Within optB88-vdW, an atomically thin sheet of Mg2SeI2 (R-3m, #166) (3 ML) is found to have an E_vac − E_CBM of 3.49 eV.
Within HSE06+D3, an atomically thin sheet of α-ZrI2 (P21/m, #11) (2 ML) is found to have an E_vac − E_CBM of 3.61 eV.
Within LDA, a (010)-oriented surface of BaScAuTe3 (P21/m, #11) (film 13.0 angstroms in thickness) is found to have an E_vac − E_CBM of 3.93 eV.
Within HISS, a (100)-oriented surface of Li2ZnSiS4 (I-4, #82) (film 5.5 angstroms in thickness) is found to have an E_vac − E_CBM of 2.57 eV.
Within LDA, a (100)-oriented surface of K2CdGeO4 (I-4, #82) (film 5.9 angstroms in thickness) is found to have an E_vac − E_CBM of 2.49 eV.
A (11-20)-oriented surface of BaOsCoO6 (P312, #149) (film 7.6 angstroms in thickness) was studied in PBEsol (remark: doubtful), where its E_vac − E_CBM equals 5.27 eV.
Within HSE12, an atomically thin sheet of ScInS3 is found to have an E_vac − E_CBM of 3.94 eV.
An atomically thin sheet of CoTeI (P21/m, #11) (layer count 1) was studied in SCAN, where its E_vac − E_CBM equals 4.15 eV.
Within PBEsol+D3(BJ), a (110)-oriented surface of Sr2Si (Pnma, #62) (film 4.3 angstroms in thickness) is found to have an E_vac − E_CBM of 0.81 eV.
Within HSE06, a (010)-oriented surface of Mg2GeSiN4 (Pmn21, #31) (film 11.4 angstroms in thickness) is found to have an E_vac − E_CBM of 1.93 eV.
The (110) surface of CaMoO4 (I41/amd) (5.2 Å film) was studied in HSE06, where its E_vac − E_CBM equals 3.06 eV.
A (010)-oriented surface of Ca3SiO4Br2 (P-1, #2) (film 14.6 angstroms in thickness) was studied in HSE06, where its E_vac − E_CBM equals 1.55 eV.
Within PBEsol, a (100)-oriented surface of Sc4GeO8 (C2/m, #12) (film 10.1 angstroms in thickness) is found to have an E_vac − E_CBM of 4.50 eV.
Within SCAN+rVV10, the (010) surface of ZrTiTe3 (P21/m) (7.6 Å film) is found to have an E_vac − E_CBM of 4.61 eV.
Within vdW-DF3-opt2, the (010) surface of Sc5AlN6 (Cmmm) (13.2 Å film) is found to have an E_vac − E_CBM of 3.50 eV.
Within HSEsol, a sheet of GeS (P3m1) (3 layers) (remark: doubtful) is found to have an E_vac − E_CBM of 5.76 eV. Experimentally, GeS (Pnma) has an electron affinity of 4.11 eV (photoemission ionisation energy minus band gap).